Q: What does r2SCAN give for a (010)-oriented Ge₂Sc₂SeTe₄ surface (Cm, no. 8) (thickness t = 5.8 Å)?
A: The surface formation energy is 0.16 J m⁻².

Task: estimate the PBE result for a (10-10) slab of barium titanium niobium sulfide (Ba₂TiNbS₆) (P-3m1, no. 164) (thickness t = 5.8 Å).
Answer: electronic density of states near the Fermi level (within about 0.2 eV) 0.112 states/eV per atom

Q: What does LDA give for the (100) surface of Cd2MgSe3 (I-4m2) (6.4 Å film)?
A: The valence band maximum below the vacuum level is 5.84 eV.

Q: What does WC+SOC give for Ti₅NbRu₆ intermetallic (I4/mmm, no. 139)?
A: The electronic density of states near the Fermi level (within about 0.4 eV) is 0.530 states/eV per atom.

Q: What does r2SCAN give for a (11-20)-oriented CdSiCTe surface (R3m, no. 160) (thickness t = 7.8 Å)?
A: The valence band maximum below the vacuum level is 5.22 eV.

Q: What does LDA give for W2Te3S (Cm)?
A: The hole effective mass (harmonic mean over directions) is 1.416 m_0.

Q: What does r2SCAN give for a (100)-oriented D022 Ni₃V surface (I4/mmm, no. 139) (thickness t = 8.7 Å)?
A: The work function φ is 4.76 eV.

Task: estimate the rVV10 result for Ti4PdPt3SnSi3 (R3m).
Answer: m_e* 0.59 m_0

Task: estimate the PBEsol result for a neutral Nb vacancy (next to 3 C and 3 N) in Nb2WCN2 (P3m1) (24-atom cell, from the pure elements).
Answer: formation energy E_f 4.51 eV

Q: What does SCAN give for the neutral H interstitial (Hᵢ) in CrF₃ (chromium(III) fluoride) (R-3c, no. 167) (32-atom simulation cell)?
A: The calculated widest DOS gap near the Fermi level E_F is 2.404 eV and the calculated energy gap between occupied and unoccupied states is 0.000 eV.

Q: What does PBE give for a (100)-oriented InB₂Sb₃ surface (Imm2, no. 44) (thickness t = 7.9 Å)?
A: The ⟨d_NN⟩ is 2.373 Å, the slab thickness d between the centres of the outermost atoms is 6.753 Å and the shortest interatomic distance is 2.257 Å.

Task: estimate the PBE+D3(BJ) result for TlLuAsCl (R3m, no. 160).
Answer: bulk modulus B_0 24 GPa

Task: estimate the PBEsol result for indium gallium aluminum antimonide (InGaAl₂Sb₄) (I-42m, no. 121).
Answer: longitudinal acoustic velocity (polycrystalline average) 4.181 km s⁻¹, polycrystalline transverse sound velocity 2.335 km s⁻¹ and elastic Debye temperature θ_D 248.2 K

Q: What does PBE+D4 give for the (11-20) surface of BAlN2 (P3m1) (4.3 Å film)?
A: The valence band maximum below the vacuum level is 4.94 eV.

Task: estimate the AM05 result for Mg3Zn3Te5Se (P31m).
Answer: heat of formation -0.56 eV/atom

Task: estimate the PBEsol result for α-tungsten trioxide (P4/nmm, no. 129).
Answer: cell length a 5.338 Å and lattice parameter c 3.914 Å
In the lab, it shows a = 5.25, c = 3.915 Å (α (tetragonal), phase stable 720 to 900 C).

Task: estimate the BLYP result for a (111) film of IrSi2 (about 10 Å thick).
Answer: work function φ 4.59 eV

Q: What does PBE give for a (111) slab of Pt₃Au intermetallic (Pm-3m, no. 221) (thickness t = 6.9 Å)?
A: The work function φ is 5.70 eV.

Q: What does rev-vdW-DF2 give for GeSb2STe3 (R3m) (remark: doubtful: the gap is so narrow that the bands may be inverted)?
A: The hole effective mass (harmonic mean over directions) is 0.094 m_0.

Task: estimate the PBE result for a neutral vacancy on the La sublattice (V(La)) in lanthanum yttrium aluminum oxide (LaYAl₂O₆) (R32, no. 155) (40-atom simulation cell).
Answer: avg. 1NN radial relaxation around the defect (+ outward, − inward) 0.073 Å and greatest distance moved by any host atom 0.095 Å

Q: What does PBEsol give for a (110) slab of RuNiCu₃ intermetallic (I4mm, no. 107) (thickness t = 5.3 Å)?
A: The ⟨d_NN⟩ is 2.460 Å, the slab thickness d between the centres of the outermost atoms is 3.528 Å and the shortest interatomic distance is 2.411 Å.

Task: estimate the PBEsol result for palladium phosphide (Pd₃P) (Pnma, no. 62).
Answer: cell length a 6.011 Å, cell parameter along the b axis 7.388 Å, lattice parameter c 5.141 Å, density 10.19 g/cc, ⟨d_NN⟩ 2.316 Å and shortest interatomic distance 2.304 Å
Experimentally, it has a = 5.971, b = 7.445, c = 5.166 Å (diffraction, on the paper's own axes) and a density of 10.275 g/cm³ (x-ray).

Q: What does r2SCAN give for a (001) slab of Ti₂Cu intermetallic (I4/mmm, no. 139) (thickness t = 15.9 Å)?
A: The ⟨d_NN⟩ is 2.676 Å, the slab thickness d between the centres of the outermost atoms is 13.96 Å and the shortest interatomic distance is 2.663 Å.

Task: estimate the LDA result for a (100) slab of titanium nickel silicide (TiNiSi₂) (Pmn2₁, no. 31) (thickness t = 3.8 Å).
Answer: surface formation energy 1.85 J m⁻²